Simulation summary

Within HSE06, orthorhombic GaIn₃P₃As [Amm2] (under biaxial strain of +2% in the (001) plane) is found to have a unit cell dimension a of 4.217 Å, a b-axis length of 8.421 Å, a c-axis lattice parameter of 11.47 Å, a mass density of 4.745 g/cm^3, an average distance from each atom to its closest neighbor of 2.491 Å and a shortest Ga–neighbor distance in the first coordination shell of 2.415 Å.

cubic SiC₂N₄ [Pn-3m] was studied in r2SCAN, where its unit cell dimension a equals 6.641 Å, its mass density equals 1.226 g/cm^3 and its average distance from each atom to its closest neighbor equals 1.268 Å.

Within r2SCAN, tetragonal Al₂GaN₃ [P4/nmm] (P = 20 GPa) is found to have a unit cell dimension a of 2.837 Å, a c-axis lattice parameter of 12.06 Å, a mass density of 5.672 g/cm^3, an average distance from each atom to its closest neighbor of 1.973 Å, a shortest N–neighbor distance in the first coordination shell of 1.954 Å and a longest N–neighbour distance in the first coordination sphere of 2.112 Å.

Within r2SCAN, monoclinic Ca₆S₅Se [C2/m] (P = 4 GPa) is found to have a unit cell dimension a of 6.889 Å, a b-axis length of 11.93 Å, a c-axis lattice parameter of 6.888 Å, a mass density of 2.986 g/cm^3, an average distance from each atom to its closest neighbor of 2.785 Å and a shortest Se–neighbor distance in the first coordination shell of 2.856 Å.

Ba3P2O8 [R-3m] was studied in r2SCAN, where its unit cell dimension a equals 5.613 Å, its c-axis lattice parameter equals 21.06 Å, its mass density equals 5.218 g/cm^3, its average distance from each atom to its closest neighbor equals 1.808 Å, its shortest P–neighbor distance in the first coordination shell equals 1.537 Å and its longest P–neighbour distance in the first coordination sphere equals 1.552 Å. In the lab, it shows a = 5.6, c = 21 Å and a density of 5.25 g/cm³.

Within r2SCAN, tetragonal Al₂GaZr [I4/mmm] is found to have a unit cell dimension a of 3.911 Å, a c-axis lattice parameter of 9.127 Å, a mass density of 5.112 g/cm^3, an average distance from each atom to its closest neighbor of 2.766 Å, a shortest Ga–neighbor distance in the first coordination shell of 2.766 Å and a longest Ga–neighbour distance in the first coordination sphere of 3.005 Å.

zinc-blende SiGe (P = 1.5 GPa) was studied in r2SCAN, where its unit cell dimension a equals 5.512 Å, its mass density equals 3.994 g/cm^3, its average distance from each atom to its closest neighbor equals 2.387 Å, its shortest Ge–neighbor distance in the first coordination shell equals 2.387 Å, its longest Ge–neighbour distance in the first coordination sphere equals 2.387 Å and its volumetric strain equals -1.685 %.

Within PBEsol, MgCd2STe2 [C2] is found to have a unit cell dimension a of 7.318 Å, a b-axis length of 4.439 Å, a c-axis lattice parameter of 9.984 Å, a mass density of 5.493 g/cm^3, an average distance from each atom to its closest neighbor of 2.686 Å and an average distance from S to its 4 nearest neighbors of 2.597 Å.

orthorhombic Al₂GaIn₂Sb₅ [Imm2] was studied in r2SCAN, where its unit cell dimension a equals 4.470 Å, its b-axis length equals 22.29 Å, its c-axis lattice parameter equals 6.317 Å, its mass density equals 5.075 g/cm^3 and its average distance from each atom to its closest neighbor equals 2.699 Å.

trigonal MoTiSSe₃ [P3m1] (under biaxial strain of +0.8% in the (0001) plane) was studied in r²SCAN+D3(BJ), where its unit cell dimension a equals 3.378 Å, its c-axis lattice parameter equals 12.60 Å, its mass density equals 5.505 g/cm^3, its average distance from each atom to its closest neighbor equals 2.504 Å, its shortest Se–neighbor distance in the first coordination shell equals 2.541 Å and its longest Se–neighbour distance in the first coordination sphere equals 2.569 Å.

orthorhombic Sr₃BaO₄ [Cmmm] was studied in HSE06, where its unit cell dimension a equals 7.447 Å, its b-axis length equals 10.52 Å, its c-axis lattice parameter equals 3.716 Å, its mass density equals 5.296 g/cm^3 and its average distance from each atom to its closest neighbor equals 2.605 Å.

orthorhombic In₂ScN₃ [Immm] was studied in PBEsol, where its unit cell dimension a equals 3.255 Å, its b-axis length equals 4.640 Å, its c-axis lattice parameter equals 9.650 Å, its mass density equals 7.215 g/cm^3 and its average distance from each atom to its closest neighbor equals 2.270 Å.

Within r2SCAN, orthorhombic Si₂Ge₃C [Imm2] (P = 20 GPa) is found to have a unit cell dimension a of 3.489 Å, a b-axis length of 10.65 Å, a c-axis lattice parameter of 5.003 Å, a mass density of 5.110 g/cm^3, an average distance from each atom to its closest neighbor of 2.048 Å and a shortest C–neighbor distance in the first coordination shell of 1.922 Å.

Y2O2Se [P-3m1] was studied in r2SCAN, where its unit cell dimension a equals 3.832 Å, its c-axis lattice parameter equals 6.805 Å, its mass density equals 5.540 g/cm^3, its average distance from each atom to its closest neighbor equals 2.415 Å, its shortest Y–neighbor distance in the first coordination shell equals 2.276 Å and its longest Y–neighbour distance in the first coordination sphere equals 2.284 Å.

Within r2SCAN, tetragonal Ga₂PtRu [P4/mmm] is found to have a unit cell dimension a of 4.195 Å, a c-axis lattice parameter of 3.182 Å, a mass density of 12.92 g/cm^3 and an average distance from each atom to its closest neighbor of 2.633 Å.

monoclinic Zr₂N₂O [C2/m] was studied in r2SCAN, where its unit cell dimension a equals 10.66 Å, its b-axis length equals 4.253 Å, its c-axis lattice parameter equals 6.902 Å, its mass density equals 5.358 g/cm^3, its average distance from each atom to its closest neighbor equals 2.099 Å and its lattice parameter β (conventional cell) equals 116.2 deg.

Within PBEsol, rhombohedral SnPbLa₂O₆ [R-3] is found to have a unit cell dimension a of 6.153 Å, a c-axis lattice parameter of 14.53 Å, a mass density of 7.316 g/cm^3 and an average distance from each atom to its closest neighbor of 2.180 Å.

Within r2SCAN, W4Si3Ge5 [Imm2] (at 15 GPa) is found to have a unit cell dimension a of 4.541 Å, a b-axis length of 9.082 Å, a c-axis lattice parameter of 7.884 Å, a mass density of 12.08 g/cm^3, an average distance from each atom to its closest neighbor of 2.585 Å and a shortest Ge–neighbor distance in the first coordination shell of 2.575 Å.

Within HSE06, tetragonal Ga₄BAs₅ [I-4m2] is found to have a unit cell dimension a of 3.868 Å, a c-axis lattice parameter of 27.93 Å, a mass density of 5.281 g/cm^3, an average distance from each atom to its closest neighbor of 2.367 Å, a shortest B–neighbor distance in the first coordination shell of 2.231 Å and a longest B–neighbour distance in the first coordination sphere of 2.231 Å.

Within r2SCAN, tetragonal ScAgFr₂Br₂Cl₄ [I4/mmm] is found to have a unit cell dimension a of 7.535 Å, a c-axis lattice parameter of 10.90 Å, a mass density of 4.833 g/cm^3 and an average distance from each atom to its closest neighbor of 2.814 Å.

cubic BP (under biaxial strain of -2.4% in the (111) plane) was studied in r2SCAN, where its unit cell dimension a equals 4.466 Å, its mass density equals 3.116 g/cm^3, its average distance from each atom to its closest neighbor equals 1.926 Å, its shortest B–neighbor distance in the first coordination shell equals 1.926 Å, its longest B–neighbour distance in the first coordination sphere equals 1.958 Å and its lattice strain perpendicular to the (111) planes equals 0.437 %. Experimentally, unstrained BP (cubic, F-43m) has a density of 2.97 g/cm³. Experimentally, unstrained BP (zincblende, F-43m) has a = 4.538 Å (298 K).

Within HSE06, triclinic AuLa₃S₆ [P-1] (under biaxial strain of -1.2% in the (001) plane) is found to have a unit cell dimension a of 4.509 Å, a b-axis length of 6.767 Å, a c-axis lattice parameter of 8.664 Å, a mass density of 5.205 g/cm^3, an average distance from each atom to its closest neighbor of 2.595 Å and a shortest S–neighbor distance in the first coordination shell of 2.352 Å.

Within HSE06, rhombohedral WY₆O₁₂ [R-3] (under uniaxial strain of -2.4% in the [0001] direction) is found to have a unit cell dimension a of 9.808 Å, a c-axis lattice parameter of 9.086 Å, a mass density of 5.983 g/cm^3, an average distance from each atom to its closest neighbor of 2.087 Å, a shortest W–neighbor distance in the first coordination shell of 1.923 Å and a longest W–neighbour distance in the first coordination sphere of 1.923 Å. In the lab, unstrained WY6O12 (Fm-3m) shows a density of 6 g/cm³. In the lab, unstrained WY6O12 (R-3) shows a = 9.751, c = 9.332 Å (diffraction).

rhombohedral Ga₂AuLa [R-3m] was studied in r2SCAN, where its unit cell dimension a equals 4.355 Å, its c-axis lattice parameter equals 16.22 Å, its mass density equals 8.886 g/cm^3 and its average distance from each atom to its closest neighbor equals 2.767 Å.

Within HSE06, hexagonal Al₂ScN₃ [P-6m2] is found to have a unit cell dimension a of 3.469 Å, a c-axis lattice parameter of 12.70 Å, a mass density of 3.538 g/cm^3, an average distance from each atom to its closest neighbor of 1.989 Å, a shortest Al–neighbor distance in the first coordination shell of 1.965 Å and a longest Al–neighbour distance in the first coordination sphere of 2.184 Å.

tetragonal CoTa₂ [I4/mcm] (under biaxial strain of +1% in the (110) plane) was studied in r2SCAN, where its unit cell dimension a equals 6.076 Å, its c-axis lattice parameter equals 5.015 Å, its mass density equals 15.10 g/cm^3, its average distance from each atom to its closest neighbor equals 2.570 Å, its shortest Co–neighbor distance in the first coordination shell equals 2.508 Å and its longest Co–neighbour distance in the first coordination sphere equals 2.616 Å. Experiment gives unstrained CoTa2 (I4/mcm) a = 6.116, c = 4.969 Å (diffraction).

orthorhombic ZnMgTe₂ [Pmc2₁] (under biaxial strain of -2.4% in the (100) plane) was studied in r2SCAN, where its unit cell dimension a equals 4.529 Å, its b-axis length equals 7.541 Å, its c-axis lattice parameter equals 7.119 Å, its mass density equals 4.710 g/cm^3, its average distance from each atom to its closest neighbor equals 2.669 Å and its shortest Mg–neighbor distance in the first coordination shell equals 2.759 Å.

Within r2SCAN, tetragonal PdO [P4₂/mmc] (under uniaxial strain of +1% in the [001] direction) is found to have a unit cell dimension a of 3.041 Å, a c-axis lattice parameter of 5.427 Å, a mass density of 8.098 g/cm^3, an average distance from each atom to its closest neighbor of 2.038 Å, a shortest O–neighbor distance in the first coordination shell of 2.038 Å and a longest O–neighbour distance in the first coordination sphere of 2.038 Å. Measurements on unstrained PdO (PtS type, P42/mmc) find a = 3.03, c = 5.32 Å. Measurements on unstrained PdO (tetragonal, P42/mmc) find a density of 8.3 g/cm³ (298 K).

Within r2SCAN, tetragonal Cs₂SeCl₄Br₂ [I4/mmm] (under biaxial strain of +1.5% in the (001) plane) is found to have a unit cell dimension a of 7.683 Å, a c-axis lattice parameter of 10.14 Å, a mass density of 3.586 g/cm^3, an average distance from each atom to its closest neighbor of 2.753 Å, a shortest Cl–neighbor distance in the first coordination shell of 2.430 Å and a longest Cl–neighbour distance in the first coordination sphere of 2.430 Å.

orthorhombic Ga₂STe₂ [Imm2] (P = 2 GPa) was studied in r2SCAN, where its unit cell dimension a equals 4.079 Å, its b-axis length equals 11.89 Å, its c-axis lattice parameter equals 5.643 Å, its mass density equals 5.180 g/cm^3, its average distance from each atom to its closest neighbor equals 2.380 Å and its shortest Te–neighbor distance in the first coordination shell equals 2.619 Å.

Within r2SCAN, monoclinic PbSi₅ [C2/m] (under biaxial strain of -1.2% in the (001) plane) is found to have a unit cell dimension a of 17.41 Å, a b-axis length of 3.949 Å, a c-axis lattice parameter of 8.054 Å, a mass density of 4.280 g/cm^3, an average distance from each atom to its closest neighbor of 2.382 Å and a shortest Pb–neighbor distance in the first coordination shell of 2.588 Å.

PdTl2F6 [Fm-3m] was studied in r2SCAN, where its unit cell dimension a equals 8.545 Å, its mass density equals 6.697 g/cm^3 and its average distance from each atom to its closest neighbor equals 2.165 Å.